Task: estimate the HSE06@PBE result for HgZnF4 [I41/amd].
Answer: theoretical direct gap E$_g$,dir 3.588 eV

Task: estimate the WC result for stishovite (SiO$_2$) (+3.6% shear strain between [100] and [001]).
Answer: theoretical direct gap E$_g$,dir 5.588 eV
Experiment gives unstrained SiO2 (P42/mnm) an optical gap of 8.75 eV (single crystal, 290 K, optical absorption threshold).

Q: What does WC give for Al1 Ga2 In3 N6 [Amm2] (on the lattice of Sc2In3AlN6) (remark: doubtful: the gap is so narrow that the bands may be crossed or inverted)?
A: The theoretical direct gap E$_g$,dir is 0.624 eV.

Task: estimate the HSE06@PBE result for Al4Se3S [P3m1].
Answer: theoretical direct gap E$_g$,dir 3.083 eV

Q: What does GW (G₀W₀@LDA) give for cubic BaTiO3 [Pm-3m]?
A: The theoretical direct gap E$_g$,dir is 3.289 eV.
In the lab, it shows a band gap of 3.41 eV (thermal gap from high-temperature equilibrium conductivity (above 600 C), conductivity minimum vs PO2).

Q: What does HSE06@PBE give for 19H-SiC [P3m1] (+0.5% biaxial strain in the (10-10) plane)?
A: The theoretical direct gap E$_g$,dir is 4.145 eV.
Experimentally, unstrained SiC (3C, F-43m) has a smallest direct gap of 5.8 eV (X5v-X1c critical point transition, assigned with band calculation, reflectivity).

Q: What does r2SCAN give for Cd2 Mg1 O4 Zn1 [Cmc2$_1$] (-3.6% biaxial strain in the (010) plane, other dimensions held)?
A: The theoretical direct gap E$_g$,dir is 1.074 eV.

Task: estimate the GW (G₀W₀@PBE) result for Ag1 Al1 F5 K1 [Pmmm].
Answer: theoretical direct gap E$_g$,dir 7.003 eV

Q: What does GFN1-xTB (tight binding) give for Mo1 S3 Se1 W1 [P3m1]?
A: The theoretical direct gap E$_g$,dir is 1.594 eV.

Task: estimate the HSE06 result for a sheet of ScCl3.
Answer: theoretical direct gap E$_g$,dir 5.515 eV

Task: estimate the PBE result for Hf3 Mg2 O8 [P6$_3$mc].
Answer: theoretical direct gap E$_g$,dir 4.535 eV

Q: What does PBE0@PBE give for N4 Zr3 [I$\bar{4}$3d]?
A: The theoretical direct gap E$_g$,dir is 3.560 eV.
When N4 Zr3 (cubic Th3P4 type, I-43d) is measured, the band gap is 1.6 eV (direct; spectroscopy combined with theory, soft X-ray spectroscopy).

Q: What does PBE give for rock-salt PbSe [Fm-3m]?
A: The theoretical direct gap E$_g$,dir is 0.433 eV.
In experiments on it, the smallest direct gap is 0.29 eV (rocksalt, 300 K, direct).

Task: estimate the HSE06@PBE result for As2 Ge1 K1 Na1 [Ima2] (-0.5% biaxial strain in the (001) plane).
Answer: theoretical direct gap E$_g$,dir 1.380 eV

Task: estimate the revPBE result for PbSeO4 [C2/c].
Answer: theoretical direct gap E$_g$,dir 3.225 eV
In the lab, PbSeO4 (P21/c) shows a band gap of 4.3 eV (powder, diffuse reflectance).

Task: estimate the PBE0@PBE result for Ge1 O8 Si3 [P2/m].
Answer: theoretical direct gap E$_g$,dir 6.815 eV

Task: estimate the LDA result for As3 La1 O8 [Cm].
Answer: theoretical direct gap E$_g$,dir 2.460 eV

Q: What does PBE+D3(BJ) give for CdI2-type MgBr$_2$ [P$\bar{3}$m1]?
A: The theoretical direct gap E$_g$,dir is 4.377 eV.
Experimentally, it has a band gap of 8.2 eV.

Q: What does GW (G₀W₀@PBE) give for Ga1 In1 Se2 [P$\bar{6}$m2]?
A: The theoretical direct gap E$_g$,dir is 1.129 eV.

Task: estimate the PBEsol result for Mg2 Se1 Te3 Zn2 [Fmm2].
Answer: theoretical direct gap E$_g$,dir 1.454 eV

Q: What does PBEsol give for Ba2 O6 Sn1 Ti1 [P4/mmm] (+2% biaxial strain in the (100) plane, other dimensions held)?
A: The theoretical direct gap E$_g$,dir is 2.542 eV.

Q: What does PBEsol give for Al1 In5 Sb6 [Cm] (on the lattice of Ga5AlSb6)?
A: The theoretical direct gap E$_g$,dir is 0.782 eV.

Task: estimate the PBE result for Al1 In1 Sb2 [P$\bar{4}$m2] (at 4 GPa).
Answer: theoretical direct gap E$_g$,dir 0.760 eV

Task: estimate the rVV10 result for Ge2 In2 O5 [P$\bar{3}$m1].
Answer: theoretical direct gap E$_g$,dir 0.387 eV